Computed values

orthorhombic B<sub>2</sub>NbV (Cmcm)
functional: r2SCAN
V/N: 10 A^3/atom

rhombohedral Mg<sub>3</sub>O<sub>4</sub>Zn (R-3m)
functional: r2SCAN+rVV10
V/N: 9 A^3/atom

Co4Pt20SiP3 (P4/mmm)
functional: r2SCAN
V/N: 15 A^3/atom

Mg4B6O12(O2) (Fmm2)
functional: r2SCAN
V/N: 9 A^3/atom

trigonal CTi<sub>3</sub> (P-3m1)
functional: PBEsol
V/N: 14 A^3/atom

orthorhombic As<sub>6</sub>Be<sub>3</sub>Ge<sub>2</sub>Si (Fdd2)
functional: r2SCAN+rVV10
V/N: 19 A^3/atom

tetragonal AlAs<sub>2</sub>AuIn<sub>2</sub>Te<sub>2</sub> (P-4m2)
functional: r2SCAN+rVV10
V/N: 29 A^3/atom

Co5Ni7 (Cmmm)
functional: r2SCAN
V/N: 11 A^3/atom

ZrAs3 (P21/m), no spin
functional: r2SCAN+D4
V/N: 20 A^3/atom

Ca3N2 (R-3c)
functional: r2SCAN
V/N: 18 A^3/atom

tetragonal O<sub>5</sub>SiSr<sub>3</sub> (P4/ncc)
functional: PBEsol
V/N: 14 A^3/atom
experiment: volume 14.32 Å³/atom (diffraction)

triclinic AlAs<sub>2</sub>GaO<sub>8</sub> (P-1)
functional: r2SCAN
V/N: 9 A^3/atom

V3Ni2Si (Fd-3m)
functional: r2SCAN
V/N: 12 A^3/atom

tetragonal MgPt<sub>2</sub>Zn (I4/mmm)
functional: r2SCAN
V/N: 15 A^3/atom

orthorhombic IrS<sub>3</sub>Y (Cmcm)
functional: r2SCAN
V/N: 18 A^3/atom

tetragonal NNb<sub>3</sub>Pb<sub>2</sub> (I4/mmm)
functional: r2SCAN
V/N: 21 A^3/atom